DFT results

We ran PBEsol on MgCdZn<sub>2</sub>Se<sub>2</sub>S<sub>2</sub> [C2, monoclinic] and found that its min. optical phonon freq. at Γ (imag. as negative) is 63.31 1/cm.
We ran PBEsol on WVPd<sub>4</sub> [P4/mmm, tetragonal] and found that its formation enthalpy is -0.18 eV/atom.
We ran HSE06 on Hf<sub>2</sub>W<sub>3</sub> [R-3m, rhombohedral] (on the lattice of Ti2W3) and found that its N(E) within ~0.2 eV of E<sub>F</sub> is 0.690 states/eV per atom.
We ran r2SCAN on Ba3Mg2ZnCu6 [C2/m] and found that its N(E) within ~0.4 eV of E<sub>F</sub> is 0.495 states/eV per atom and its energy relative to the composition-weighted average of BaMgCu<sub>2</sub> and BaZnCu<sub>2</sub> in their R-3m forms is 3.400 meV atom⁻¹.
When CdBeSe2 [I-42d] (on the lattice of MgBeSe2) is calculated with r2SCAN, the avg. NN distance r<sub>NN</sub> is 2.319 Å and the mean Cd-site bond distance (CN = 4) is 2.616 Å.
We ran r2SCAN on NaSrAlH<sub>6</sub> [F-43m, cubic] (+3% shear strain between [001] and [110]) and found that its avg. NN distance r<sub>NN</sub> is 1.922 Å, its shortest Na–neighbor distance in the first coordination shell is 2.583 Å and its longest Na–X distance (X = first-shell neighbor) is 2.654 Å.
We ran TM on SrAuSi [P6<sub>3</sub>/mmc, hexagonal] and found that its average volume per atom is 24.0 Å3/atom.
When lanthanum niobate (LaNbO<sub>4</sub>) [P2<sub>1</sub>/c, monoclinic] is calculated with PBEsol0, the calculated band gap is 4.25 eV. As measured, LaNbO4 (monoclinic fergusonite, C2/c) has a band gap of 4.35 eV (powder, UV-vis diffuse reflectance).
We ran PBEsol on In2MnCdF6 [Fm-3m] (remark: not the ground state; without LO-TO splitting) and found that its highest-frequency Γ mode without LO–TO splitting is 442 1/cm.
When TaSnSe<sub>2</sub> [P-6m2, hexagonal] (-2.25% uniaxial strain along [1-100]) is calculated with v2-sregTM, the N(E) within ~0.2 eV of E<sub>F</sub> is 0.394 states/eV per atom and the mean Fermi speed is 5.306 10⁵ m/s.
When BaAu2Ga2 [I4/mmm] (+2.25% uniaxial strain along [001]) is calculated with PBEsol (remark: without LO-TO splitting), the highest-frequency Γ mode without LO–TO splitting is 163 1/cm.
We ran EAM (force field) on ordered W<sub>0.75</sub>Mo<sub>0.25</sub>Ta<sub>2</sub> [Immm, orthorhombic] (at 16 GPa) and found that its average volume per atom is 16.1 Å3/atom.